Computed values

AM05 gives MoRu3Al2 [P4/mmm] (remark: without LO-TO splitting) a highest optical phonon frequency at Γ of 360 cm^-1. MACE-MPA-0 (machine-learned potential) gives V3TiC4 [Cmmm] (remark: without LO-TO splitting) a highest optical phonon frequency at Γ of 728 cm^-1. MACE-MPA-0 (machine-learned potential) gives Sc2WC2 [C2/c] (remark: without LO-TO splitting) a highest optical phonon frequency at Γ of 652 cm^-1. DFT (PBEsol) predicts that ordered AlSb0.6As0.4 [Cm] ((001) biaxial strain, ε_∥ = +2.25%, ε_⊥ = 0) (remark: without LO-TO splitting) has a highest optical phonon frequency at Γ of 326 cm^-1. optB88-vdW gives SnMoS4 [Pm] (remark: without LO-TO splitting) a highest optical phonon frequency at Γ of 362 cm^-1. PET-MAD-S 1.6 (machine-learned potential) predicts that Sc4La [I4/m] (remark: without LO-TO splitting) has a highest optical phonon frequency at Γ of 171 cm^-1. hybrid DFT (HSE06) gives Ti3MoSi2 [Fmm2] (+2% strain applied along the [010] axis) (remark: without LO-TO splitting) a highest optical phonon frequency at Γ of 476 cm^-1. MACE-MPA-0 (machine-learned potential) predicts that ScPt2Cd [I-4m2] (remark: without LO-TO splitting) has a highest optical phonon frequency at Γ of 211 cm^-1. DFT (r2SCAN) gives Na2RbPS4 [I-42m] (remark: without LO-TO splitting) a highest optical phonon frequency at Γ of 535 cm^-1. Measurements on TaAs (I41md) find a highest zone-centre phonon of 260.9 cm⁻¹ (non-centrosymmetric body-centred tetragonal, single crystal, 300 K, polarized Raman scattering). vdW-DF2 gives TaAs [I41md] (remark: without LO-TO splitting) a highest optical phonon frequency at Γ of 234 cm^-1. DFT (PBEsol) gives LaPbSbO6 [P312] (remark: without LO-TO splitting) a highest optical phonon frequency at Γ of 635 cm^-1. Experiment gives unstrained SiO2 (P42/mnm) a highest zone-centre phonon of 966.2 cm⁻¹ (Raman). hybrid DFT (HSE06) gives SiO2 [C2] (-1.6% biaxial strain in the (010) plane) (remark: without LO-TO splitting) a highest optical phonon frequency at Γ of 1239 cm^-1. DFT (r2SCAN) gives Hf4PtCu [P4/mmm] (remark: without LO-TO splitting) a highest optical phonon frequency at Γ of 175 cm^-1. DFT (PBEsol) predicts that Sr2FeCuO6 [R-3] (on the lattice of Sr2FeAuO6) (remark: without LO-TO splitting) has a highest optical phonon frequency at Γ of 543 cm^-1. rev-vdW-DF2 gives PtSe2I6 [P-1] (remark: without LO-TO splitting) a highest optical phonon frequency at Γ of 212 cm^-1. DFT (PBEsol) predicts that SrCaHf2N4 [P4mm] (remark: without LO-TO splitting) has a highest optical phonon frequency at Γ of 743 cm^-1.